Simulation summary

PBEsol+DMFT at 600 K with a fixed double counting, paramagnetic predicts that tetragonal Ti4NiBi2 [I4/mcm] has a DMFT bandgap E_g in the PM phase of 0.0 eV, a mass renormalisation factor within DMFT of 1.36, a Sommerfeld coefficient γ per formula unit from DMFT of 30.7 mJ/(mol K²), a largest instantaneous local magnetic moment along one axis from DMFT of 1.69 μB and a largest long-time local moment (z component, paramagnetic DMFT) of 0.32 μB.
Experiment gives MnWO4 (P2/c) a volume of 11.53 Å³/atom (diffraction). HSE06 hybrid DFT predicts that hübnerite (MnWO4) has a volume of 11.6 A^3/atom.